Computed values

MgMnSi in P4/nmm, no. 129, -1.2% uniaxial strain along [001] by rVV10 → calculated bandgap energy 0.00 eV
AsN$_2$F$_5$ in Immm, no. 71 by DD-PBE0 → calculated bandgap energy 10.71 eV
In$_2$Al$_4$N$_5$As in P3m1, no. 156 by WC (remark: doubtful: it includes the strain energy of another functional's geometry) → formation energy per atom -0.66 eV/atom
Zr$_2$Al$_3$Ni in R$\bar{3}$m, no. 166 by r2SCAN+rVV10 → V/N 16.4 Å^3/atom
MgCd$_3$Zn$_2$S$_6$ in P3m1, no. 156 by DFT (PBEsol) → hole effective mass (harmonic mean over directions) 0.479 mₑ
Mg2LaRh in Cmcm by HSE06 hybrid DFT → density of electronic states g(E) within roughly 0.2 eV on either side of the Fermi level 0.458 states/eV per atom
C$_{10}$H$_6$F$_6$N$_2$O$_2$ in P$\bar{1}$, no. 2, at 2 GPa by HSE06+D3(BJ) → calculated bandgap energy 4.01 eV
CoO$_2$ in R$\bar{3}$m, no. 166 by r2SCAN+D3(BJ) → V/N 9.8 Å^3/atom [lab value: CoO2 (Cm): volume = 10.12 Å³/atom (diffraction)]
MnPt$_6$Ni in P4/mmm, no. 123 by r2SCAN meta-GGA (remark: doubtful) → orbital magnetic moment of the most magnetic element 0.028 μB
InCo4NiSe8 in F-43m by DFT (PBEsol) → Poisson's ratio (Voigt–Reuss–Hill average) 0.379, polycrystalline longitudinal elastic wave velocity v$_l$ 4.518 km/s, transverse wave speed c$_T$ in a polycrystalline solid 1.992 km/s, Debye temperature Θ$_D$ from the average sound velocity 255.2 K
ScOF in R$\bar{3}$m, no. 166 by optB88-vdW+U → calculated smallest direct gap 4.500 eV
La3HfN2 in I4/mmm by DFT (PBEsol) → V/N 21.3 Å^3/atom
La2Pt3ZnSn4 in P-4m2, -1.5% biaxial strain in the (001) plane by SevenNet-l3i5 (machine-learned potential) → ΔE vs. the undeformed cell 1.744 meV/atom, average in-plane stress (tensile positive) -0.811 GPa
La3LuCo4Sn2 in Amm2 by SOGGA (remark: doubtful: it includes the strain energy of another functional's geometry) → formation energy per atom -0.32 eV/atom
ordered Nb$_3$Mo$_{0.25}$W$_{0.75}$ in I4/mmm, no. 139 by DFT (PBEsol) → density of electronic states g(E) within roughly 0.4 eV on either side of the Fermi level 1.083 states/eV per atom
ScO$_2$ in I4$_1$/amd, no. 141 by r2SCAN+rVV10 → density of electronic states g(E) within roughly 0.2 eV on either side of the Fermi level 1.426 states/eV per atom, total energy with respect to the C2/m structure 544.8 meV/atom